CoPtNi (space group P3m1), -0.75% uniaxial strain along [11-20] by GGA-PBEsol -> lattice constant a 2.618 Å, lattice constant c 6.219 Å, density 14.14 g/cm³, mean distance to the nearest neighbour 2.474 Å, shortest distance from Ni to its first shell of neighbours 2.411 Å, longest distance from Ni to its first shell of neighbours 2.650 Å
Cu6Hg3As4S12 (space group R3), +1% uniaxial strain along [0001] by GGA-PBE -> lattice constant a 13.91 Å, lattice constant c 9.554 Å, density 5.185 g/cm³, mean distance to the nearest neighbour 2.345 Å, shortest distance from S to its first shell of neighbours 2.294 Å, longest distance from S to its first shell of neighbours 2.623 Å [experiment: unstrained Cu6Hg3As4S12 (R3): a = 13.73, c = 9.329 Å (diffraction); unstrained Cu6Hg3As4S12 (aktashite, R3): density 5.5 g/cm³ (experimental density)]
NiO (space group Fm-3m), at 5 GPa by GGA-PBE (remark: doubtful) -> lattice constant a 4.129 Å, density 7.046 g/cm³, mean distance to the nearest neighbour 2.065 Å, shortest distance from O to its first shell of neighbours 2.065 Å, longest distance from O to its first shell of neighbours 2.065 Å, change in volume -2.258 % [experiment: NiO (Fm-3m) at ambient pressure: density 6.8 g/cm³ (theoretical density); NiO (NaCl type, Fm-3m) at ambient pressure: a = 4.18 Å (phase in directionally solidified NiO-Gd2O3 eutectic, X-ray diffraction)]
Hf3Zr2S3Se7 (space group P3m1), -0.75% biaxial strain in the (0001) plane by r2SCAN+D3(BJ) -> lattice constant a 3.700 Å, lattice constant c 30.58 Å, density 6.261 g/cm³, mean distance to the nearest neighbour 2.628 Å, shortest distance from Hf to its first shell of neighbours 2.543 Å, longest distance from Hf to its first shell of neighbours 2.669 Å
ordered Hf0.5Ti0.5Ge (space group Amm2) by LDA -> lattice constant a 7.420 Å, lattice constant b 3.759 Å, lattice constant c 4.718 Å, density 9.378 g/cm³, mean distance to the nearest neighbour 2.614 Å
AsCdCl3Mg2 (space group P4/mmm) by GGA-PBE -> lattice constant a 5.495 Å, lattice constant c 5.303 Å, density 3.550 g/cm³, mean distance to the nearest neighbour 2.665 Å
CdHgS3Zn (space group P3m1), biaxially strained by +2% in the (0001) plane by GGA-PBE -> lattice constant a 4.170 Å, lattice constant c 9.943 Å, density 5.263 g/cm³, mean distance to the nearest neighbour 2.482 Å, shortest distance from Zn to its first shell of neighbours 2.347 Å, longest distance from Zn to its first shell of neighbours 2.492 Å
ordered Ga0.5Al0.5N (space group Pmn21), biaxially strained by -0.8% in the (001) plane by GGA-PBE -> lattice constant a 3.146 Å, lattice constant b 5.451 Å, lattice constant c 5.156 Å, density 4.684 g/cm³, mean distance to the nearest neighbour 1.905 Å, shortest distance from Ga to its first shell of neighbours 1.945 Å
Al4N3F3 (space group C2), +1% biaxial strain in the (001) plane by GGA-PBE -> lattice constant a 9.572 Å, lattice constant b 4.683 Å, lattice constant c 5.265 Å, density 3.393 g/cm³, mean distance to the nearest neighbour 1.889 Å, shortest distance from Al to its first shell of neighbours 1.861 Å
Cd2Os2O7 (space group Fd-3m) by GGA-PBEsol -> lattice constant a 10.16 Å, density 9.078 g/cm³, mean distance to the nearest neighbour 1.999 Å [experiment: a = 10.16 Å (pyrochlore)]
BiO6Pb2Sc (space group P4/mmm) by GGA-PBEsol -> lattice constant a 4.147 Å, lattice constant c 8.237 Å, density 8.959 g/cm³, mean distance to the nearest neighbour 2.198 Å
KO6ScTi2 (space group P4/mmm) by GGA-PBE -> lattice constant a 3.879 Å, lattice constant c 7.685 Å, density 3.960 g/cm³, mean distance to the nearest neighbour 2.074 Å